Compound	Space group	Case	Method	Remark	Result	measured
Sn3Ge2SiN8	#160	-	HSE06	-	mean electron effective mass 0.24 m_e	-
Y3Ru2Ga	#123	-	PBEsol	-	resistivity times mean free path, ρλ (in the basal plane) 9.660 10⁻¹⁶ Ω m²; resistivity times mean free path, ρλ (along c) 18.83 10⁻¹⁶ Ω m²; Poisson's ratio (Hill average) 0.310; longitudinal speed of sound in a polycrystal 4.608 km/s; transverse speed of sound in a polycrystal 2.418 km/s; elastic Debye temperature 296.6 K	-
Be2CuAlS4	#121	-	PBEsol	-	elastic constant C33 146.0 GPa; elastic constant C44 65.25 GPa; Poisson's ratio (Hill average) 0.279; longitudinal speed of sound in a polycrystal 7.217 km/s; transverse speed of sound in a polycrystal 3.996 km/s; elastic Debye temperature 525.3 K	-
In5AsSb4	#82	-	PBEsol	-	elastic constant C44 28.36 GPa; Poisson's ratio (Hill average) 0.294; Vickers hardness (empirical estimate) 3.250 GPa; longitudinal speed of sound in a polycrystal 3.604 km/s; transverse speed of sound in a polycrystal 1.947 km/s; elastic Debye temperature 201.3 K	-
BaHN	#107	-	PBEsol	-	mean electron effective mass 0.44 m_e	-
CsTaO3	#221	-	LDA	-	mean electronic relative permittivity 6.372; long-wavelength refractive index (mean over directions) 2.524; birefringence (extraordinary less ordinary index) 0.000	-
AlInSi2S6	Cm	+2.4% uniaxial strain along [100]	r2SCAN+D3(BJ)	-	longest distance from In to its first shell of neighbours 3.041 Å; mean transverse strain -0.804 %	-
Ca2Ta2O7	#227	-3% strain applied along the [111] axis	r²SCAN	without LO-TO splitting	highest zone-center phonon frequency 956 cm-1	-
Hg4Ag3	#139	-	HISS	-	volume 20.3 Å³/atom	-
Cs2MgH4	#139	biaxially strained by -2.4% in the (100) plane	PBEsol+D3	-	energy relative to the unstrained cell 3.200 meV/atom; mean in-plane stress, positive in tension -1.265 GPa	-
Pd3Cu2Ag	P-3m1	-	EAM (force field)	-	volume 14.5 Å³/atom	-
orthorhombic WP2	-	biaxially strained by -2% in the (001) plane	r²SCAN	without LO-TO splitting	highest zone-center phonon frequency 556 cm-1	unstrained WP2 (Cmc21): highest zone-centre phonon = 550 cm⁻¹ (single crystal, Raman scattering)
Sc6Sn2C	#225	at the lattice parameters of Sc6Sn2O	r²SCAN	-	electron-phonon coupling constant λ 0.395; electrons' mean free path at 300 K 3.198 nm	-
SrAg2SiS3Se	P1	on the lattice of BaAg2SiS3Se	PBEsol	-	theoretical smallest direct gap 0.899 eV	-
BaAlGaPo4	#23	-	PBEsol	-	lowest optical phonon at the zone centre (negative if imaginary) 16.31 cm⁻¹	-
Pb2AlTaO6	#225	-	r²SCAN	-	volume 12.1 Å³/atom	-
Pb5S2Se3	#160	-	PET-OMAD-S (machine-learned potential)	-	formation energy -0.32 eV/atom	-
wolframite NiWO4	-	-	BEEF-vdW	not the ground state	volume 11.1 Å³/atom	volume = 10.65 Å³/atom (diffraction)
Sc2S2Te	#71	-	TASK	-	theoretical smallest direct gap 1.940 eV	-
Ge2STe	#8	+1% equibiaxial strain in (001), other strain components zero	LDA	-	energy relative to the unstrained cell 1.501 meV/atom; mean in-plane stress, positive in tension 1.035 GPa	-
Re3Se4Te2	#164	-	vdW-DF2	doubtful	spin polarisation near the Fermi level 61.52 %; largest spin moment on one atom 1.005 μB	-
SnCGe2	#115	-	PBEsol	-	mean Fermi velocity 5.640 10⁵ m/s	-
MgZrRhCu	#216	-	PBEsol	-	bulk modulus 134 GPa	-
WTlOBr4	#12	-	r2SCAN+rVV10	-	lattice constant a 12.98 Å; lattice constant b 3.782 Å; lattice constant c 7.775 Å; density 6.632 g/cm³; mean distance to the nearest neighbour 2.449 Å; β of the conventional cell 108.3 °	-